We ran PBEsol+DMFT on Rh2AgAuP4O16 [C2/m] and found that its largest long-lived d-shell local moment in the paramagnetic state is 0.032 Bohr magnetons and its highest instantaneous on-site magnetic moment of the d electrons is 1.067 Bohr magnetons.
When an Al atom occupying an In lattice site in monoclinic InNbO4 (25% Al-doped) is calculated with HSE, the calculated widest DOS gap near the Fermi level EF is 4.896 eV and the calculated electronic gap between occupied and empty levels is 4.896 eV.
We ran HSE03 on a (10-10)-oriented Mg4AuZn3 surface [R-3m] (4.0 Å thick) and found that its vacuum work function is 3.53 eV.
When the (010) surface of Y3Ru2Ge4 [C2/m] (8.6 Å film) is calculated with PET-MAD-S 1.6 (machine-learned potential), the surface energy γ is 1.58 J m-2.
When a (110)-oriented MnAu2Zn surface [Fm-3m] (4.4 Å thick) is calculated with optPBE-vdW (remark: doubtful), the degree of spin polarisation around EF is -34.80 %.
When a (101)-oriented PdSe surface [P42/mmc] (9.5 Å thick) is calculated with GGA-PBEsol, the vacuum work function is 5.21 eV.
We ran GW (G₀W₀@r2SCAN) on an Al atom occupying a Sc lattice site in 3R-ScCuO2 (substituted fraction x = 1/7) and found that its calculated widest DOS gap near the Fermi level EF is 3.381 eV and its calculated electronic gap between occupied and empty levels is 3.381 eV. When undoped ScCuO2 (3-layer polytype, R-3m) is measured, the optical gap is 3.88 eV (powder, UV-vis absorption spectra).
When K7NaO4 [Imm2] is calculated with PBEsol+D3 (remark: doubtful: it includes the strain energy of another functional's geometry), the E_form is -1.07 eV atom⁻¹.
When TiV2N [P4/nmm] is calculated with HSEsol, the density of states within about 0.4 eV of the Fermi energy is 0.559 states/eV per atom.
We ran HSE on Ag8In [I4/mmm] and found that its calculated band gap is 0.00 eV.
We ran PET-OMat-S (machine-learned potential) on a Cd atom occupying an Au lattice site (next to 4 Al, 1 Au and 5 Mn) in Mn2Au3Al [P4mm] (substituted fraction x = 1/12) and found that its substitution energy is 1.02 eV.
We ran r2SCAN+D3(BJ)-ATM on a Sb atom occupying an Ag lattice site in AgNCO [P21/m] (substituted fraction x = 1/8) and found that its total spin magnetic moment of the cell is 2 Bohr magnetons and its largest local spin magnetic moment μ_spin is 0.479 Bohr magnetons.
We ran HSEsol on a (110)-oriented TiTa2Ru4Al surface [P4/mmm] (6.6 Å thick) (remark: doubtful: it includes the strain energy of another functional's geometry) and found that its surface energy γ is 2.89 J m-2.
We ran r²SCAN on a Pd atom occupying a vanadium lattice site in WV2O6 [P42/mnm] (substituted fraction x = 1/8) and found that its cell parameter a is 4.648 Å, its lattice parameter c is 8.874 Å, its doped-site bond distance d_avg, averaged over the 6 nearest neighbours is 2.160 Å and its ΔV/V (per-atom volumes) is 1.265 %.
When a N atom occupying an O lattice site in La9Al3O2 [P-3m1] (substituted fraction x = 1/4) is calculated with r²SCAN, the substitution energy is 2.67 eV.
When a (100)-oriented SrRh2Zn2 surface [I4/mmm] (8.5 Å thick) is calculated with GGA-PBEsol, the vacuum work function is 3.85 eV.